Simulation summary

Compound; Symmetry; Case; Functional; Remark; Highest optical phonon frequency at Γ [1/cm]; measured
zinc-blende SiGe; F-43m; at 3 GPa; PET-OMat-S (machine-learned potential); without LO-TO splitting; 414; Si0.5Ge0.5 (diamond-type random alloy, Fd-3m): highest zone-centre phonon = 490 cm⁻¹ (film, 300 K, Raman scattering)
SnSSe; -; sheet; PBE; without LO-TO splitting; 320; -
ordered Sn0.625Si0.375; P-43m, cubic; -; GFN1-xTB (tight binding); without LO-TO splitting; 354; -
ZrSi2; I4/mmm, tetragonal; -; r2SCAN; without LO-TO splitting; 289; -
WSiC2; P3m1; -; PET-OMat-S (machine-learned potential); without LO-TO splitting; 845; -
NiAuSi4; P4/mmm, tetragonal; -; PBE; without LO-TO splitting; 331; -
PbGe; F-43m, cubic; -; PBE; without LO-TO splitting; 172; -
In5P2As2Sb; I-4m2, tetragonal; -; PBEsol; without LO-TO splitting; 299; -
GeS; -; sheet, -1.5% uniaxial strain along a shortest lattice vector; PBE; without LO-TO splitting; 337; -
GaN; P6_3/mmc, hexagonal; at 10 GPa; PBEsol; without LO-TO splitting; 679; GaN (F-43m) at ambient pressure: highest zone-centre phonon = 552 cm⁻¹
Cd3H4O5; P-3m1, trigonal; -; rev-vdW-DF2; without LO-TO splitting; 3673; -
Nb2VRe; P2/m, monoclinic; +2% uniaxial strain along [010]; PET-OMat-S (machine-learned potential); without LO-TO splitting; 282; -